Computed values

| Formula | Symmetry | Case | Functional | Remark | Result | experiment |
|---|---|---|---|---|---|---|
| bcc argon | - | at 6 GPa | PET-OMAD-S+D3(BJ) (machine-learned potential) | - | volume 24 Å³ per atom | - |
| Ba5Mg | Cmmm | - | DFT (PBEsol) | - | density of states within about 0.2 eV of the Fermi level 1.322 states/eV per atom; shear modulus (Hill average) 7.05 GPa; Young's modulus (Hill average) 17.37 GPa; energy relative to the C2/m structure 25.78 meV/atom; Poisson's ratio (Hill average) 0.232; longitudinal speed of sound in a polycrystal 2.278 km/s | - |
| Lu4FeCd3 | P4/mmm | - | DFT-LDA | doubtful: it includes the strain energy of another functional's geometry | energy of formation -0.2 eV per atom | - |
| C16F8I2 | P21/c | at 8 GPa | r2SCAN+D3(BJ) | - | volume 12 Å³ per atom | C16F8I2 (P21/c) at ambient pressure: volume = 15.33 Å³/atom (123 K, diffraction) |
| Au5Co | Cmmm | no spin | DFT-LDA | - | density of states within about 0.4 eV of the Fermi level 1.315 states/eV per atom | - |
| perovskite-type Mn4C | Pm-3m | +2.4% uniaxial strain along [001] | r2SCAN meta-GGA | - | density of states within about 0.2 eV of the Fermi level 0.816 states/eV per atom; spin polarisation near the Fermi level -22.69 %; largest spin moment on one atom 3.951 μB | - |
| Cu5AuAg2In6Sn2 | Fmm2 | +1.2% biaxial strain in the (010) plane | DFT (PBEsol) | - | mean in-plane stress, positive in tension 1.119 GPa | - |
| Pb2SnZnS4 | Pm | - | PET-OMat-S (machine-learned potential) | - | energy of formation -0.5 eV per atom | - |